Simulation summary

mBEEF predicts that Ti3VC4 (I4/mmm) has an atomic volume of 9.7 A^3/atom. r2SCAN+D3(BJ)-ATM gives BiNa2CsBr6 (R3) an atomic volume of 34.6 A^3/atom. DFT-PBEsol predicts that In2Zn2ScLu3 (I4mm) has an atomic volume of 21.4 A^3/atom. DFT (LDA) gives rhombohedral KNbO3 (R3m) an atomic volume of 12.4 A^3/atom. Experimentally, KNbO3 (P4mm) has a volume of 12.98 Å³/atom (diffraction). DFT (r2SCAN) gives Li2GeSe3 (Imm2) an atomic volume of 23.6 A^3/atom. LAK predicts that gamma-Si3N4 (Fd-3m) (+2.4% uniaxial strain along [001]) has an atomic volume of 8.4 A^3/atom. In the lab, unstrained Si3N4 (P63/m) shows a volume of 10.39 Å³/atom (200 K, diffraction). DFT (r2SCAN) predicts that Na2ZnHfSeS3 (Cm) has an atomic volume of 25.9 A^3/atom. DFT (r2SCAN) predicts that HfSiC2 (Pmc21) (-3.6% biaxial strain in the (001) plane) has an atomic volume of 12.4 A^3/atom. DFT-PBEsol predicts that KNa3TiS4 (P-43m) has an atomic volume of 31.6 A^3/atom. WC gives CuPdScGe2 (I-4m2) an atomic volume of 16.4 A^3/atom. DFT (r2SCAN) predicts that VNbF6 (I4/mmm) (+0.5% uniaxial strain along [110]) has an atomic volume of 16.3 A^3/atom. AM05 gives PbSnNi6 (Cmmm) an atomic volume of 12.7 A^3/atom.